Calculated properties

Compound & Space group & Case & Functional & Remark & Result & experiment \\
\hline
monoclinic C$_6$H$_8$N$_2$ & P2$_1$/c, no. 14 & pressure: 3 GPa & DSH & - & calculated electronic band gap 5.32 eV & - \\
monoclinic LiMgNaSe$_4$Zr & P2/m, no. 10 & [100] axis strained uniaxially by -1% & hybrid DFT (HSE06) & - & calculated electronic band gap 1.30 eV & - \\
monoclinic CdHgTe$_4$Zn$_2$ & Pm, no. 6 & under biaxial strain of -2.4% in the (001) plane & PET-OMat-S (machine-learned potential) & - & volume 32.1 Å3/atom & - \\
monoclinic Hg$_6$S$_7$Se$_2$TeZn$_4$ & Pm, no. 6 & lattice parameters set to Cd$_6$Zn$_4$Se$_2$TeS$_7$ values & B3LYP & doubtful & calculated E$_g$^dir 0.546 eV & - \\
orthorhombic Ba$_3$Ni$_4$O$_8$Sr & Imm2, no. 44 & [001] axis strained uniaxially by +0.5% & rigid-ion Morse (force field) & doubtful: it relaxed to a cell whose proportions differ from the given one's by over 8% & E$_{strain}$ 0.086 meV atom⁻¹; uniaxial stress σ (positive in tension) 0.328 GPa & - \\
hexagonal trimanganese silicide & P6$_3$/mmc, no. 194 & - & MACE-MPA-0 (machine-learned potential) & not the ground state & lowest zone-center optical phonon frequency (negative if imaginary) 69.59 cm-1 & - \\
tetragonal AgAl$_2$S$_4$ & P-42m, no. 111 & under biaxial strain of +1.5% in the (001) plane & DFT (r2SCAN) & - & lattice parameter a 5.131 Å; unit-cell parameter c 5.944 Å; volumetric mass density 3.078 g cm⁻³; mean nearest-neighbour distance 2.305 Å; min. Ag–1NN distance 2.509 Å; longest Ag bond length in the first coordination shell 2.509 Å & - \\
tetragonal GaGeLiSe$_4$ & I-4, no. 82 & - & MACE-MPA-0 (machine-learned potential) & without LO-TO splitting & highest-frequency Γ mode without LO–TO splitting 292 cm-1 & - \\
monoclinic HgMg$_2$Sn$_2$Te$_5$ & Cm, no. 8 & - & PET-OMAD-S (machine-learned potential) & - & formation energy -0.45 eV atom⁻¹ & - \\
rhombohedral BiNaO$_6$RuSb & R3, no. 146 & (0001) biaxial strain, ε$_∥$ = +2.4%, ε$_⊥$ = 0 & DFT (r2SCAN) & - & total magnetic moment per atom 0.10 Bohr magnetons per atom & - \\
AuAg$_{2}$Te$_{2}$ & C2/m, no. 12 & - & r²SCAN-L & - & near-Fermi-level density of states (DOS, window half-width ≈ 0.2 eV) 0.249 states/eV per atom & - \\
Ta5Cd2C3 & R-3m & - & DFT (r2SCAN) & - & formation energy -0.46 eV atom⁻¹ & - \\
orthorhombic CrPRu & Pnma, no. 62 & under biaxial strain of +0.8% in the (001) plane & HLE16 & - & total magnetic moment per atom 0.00 Bohr magnetons per atom & - \\
orthorhombic Ag$_2$GeSiTe$_4$ & Fmm2, no. 42 & [001] axis strained uniaxially by +1% & PET-OMat-S (machine-learned potential) & - & E$_{strain}$ 0.185 meV atom⁻¹; uniaxial stress σ (positive in tension) 0.187 GPa & - \\
Cd3HgS4 & R3m & - & DFT (r2SCAN) & - & calculated E$_g$^dir 0.864 eV & - \\
tetragonal AlCuMg$_2$Se$_4$ & I-42m, no. 121 & - & PET-OMat-S (machine-learned potential) & - & lowest zone-center optical phonon frequency (negative if imaginary) 68.52 cm-1 & - \\
tetragonal CdInPt & P4/nmm, no. 129 & - & vdW-DF-cx & - & near-Fermi-level density of states (DOS, window half-width ≈ 0.2 eV) 0.430 states/eV per atom & - \\
monoclinic CoNiPd$_2$Si$_4$ & Pm, no. 6 & - & DFT (r2SCAN) & - & near-Fermi-level density of states (DOS, window half-width ≈ 0.4 eV) 0.268 states/eV per atom & - \\
tetragonal Cr$_2$Rh$_3$ & I4/mmm, no. 139 & +4.5% shear deformation between [110] and [001] & DFT (r2SCAN) & - & near-Fermi-level density of states (DOS, window half-width ≈ 0.2 eV) 0.927 states/eV per atom; E$_{strain}$ 13.62 meV atom⁻¹; stress in shear 7.431 GPa & - \\
hexagonal AsNaSn & P6$_3$mc, no. 186 & - & hybrid DFT (HSE06) & - & calculated electronic band gap 0.68 eV & band gap = 0.65 eV (powder, diffuse reflectance) \\
SmAg2Zn & C2/c & - & hybrid DFT (HSE06) & - & total magnetic moment per atom 1.54 Bohr magnetons per atom & - \\
triclinic C$_9$H$_6$FeO$_8$ & P-1, no. 2 & - & r²SCAN+D3(BJ) & without LO-TO splitting & highest-frequency Γ mode without LO–TO splitting 3188 cm-1 & - \\
cubic Co$_4$CuIn & F-43m, no. 216 & - & DFT (r2SCAN) & - & volume 12.9 Å3/atom & - \\
Sr2Ni6Sn & C2/m & - & SOGGA11 & - & near-Fermi-level density of states (DOS, window half-width ≈ 0.2 eV) 1.229 states/eV per atom & - \\